zinc blende tin carbide / RPBE / computed bandgap energy 0.8 eV
tetragonal Hf2Ti3N5 in No. 139, +1.5% uniaxial strain parallel to [100] / GGA-PBEsol / computed bandgap energy 0.0 eV
tetragonal Ca3AsBiO7 in No. 107, at the lattice parameters of Ca3AsTaO7 / BLYP / computed bandgap energy 0.0 eV
monoclinic Ga2PAs in No. 8, +3% uniaxial strain parallel to [100] / rSCAN / computed bandgap energy 1.3 eV; vs observed: unstrained Ga2PAs (alloy, F-43m): band gap = 2.0 eV (300 K)
hexagonal NaNbS2 in No. 194 / r²SCAN / computed bandgap energy 0.8 eV
orthorhombic Sc2InN3 in No. 71, (001) plane strained biaxially by +2.4%, remaining dimensions unchanged / LDA / computed bandgap energy 1.1 eV
monoclinic WMoSi4 in No. 3, +1.5% equibiaxial strain in (001) / GGA-PBE / computed bandgap energy 0.0 eV
SnPb4SSe4 in I4mm / r²SCAN+rVV10 / computed bandgap energy 0.2 eV
β-GaS in P63/mmc, -1.5% uniaxial strain along [1-100] / GLLB-SC / computed bandgap energy 2.5 eV; vs observed: unstrained GaS (P63/mmc): band gap = 2.53 eV
tetragonal bismuth oxyselenide in No. 139, -2.4% uniaxial strain parallel to [001] / GGA-PBEsol / computed bandgap energy 0.4 eV
YCr6Ge6 in P6/mmm, +1% uniaxial strain along [0001] / revTPSS / computed bandgap energy 0.0 eV; vs observed: unstrained YCr6Ge6 (P6/mmm): band gap = 0 eV (a metal, no gap)
monoclinic Zr2Ti2Hf3Si5 in No. 5, at 3 GPa / r²SCAN / computed bandgap energy 0.0 eV
trigonal TiSnO in No. 156 / GGA-PBEsol / computed bandgap energy 0.0 eV
orthorhombic Ag3Sn, +4.5% equibiaxial strain in (010) / LDA / computed bandgap energy 0.0 eV; vs observed: unstrained Ag3Sn (Pmmn): band gap = 0 eV (a metal, no gap)
zinc blende aluminum arsenide in No. 216, -4.5% equibiaxial strain in (110) / GW (G0W0@LDA) / computed bandgap energy 1.0 eV; vs observed: unstrained AlAs (zincblende, F-43m): band gap = 2.15 eV (300 K, indirect)
tetragonal scandium niobate in No. 115 / GW (G0W0@LDA) / computed bandgap energy 3.1 eV; vs observed: ScNbO4 (monoclinic wolframite-type, P2/c): band gap = 4.8 eV (powder, UV-vis diffuse reflectance)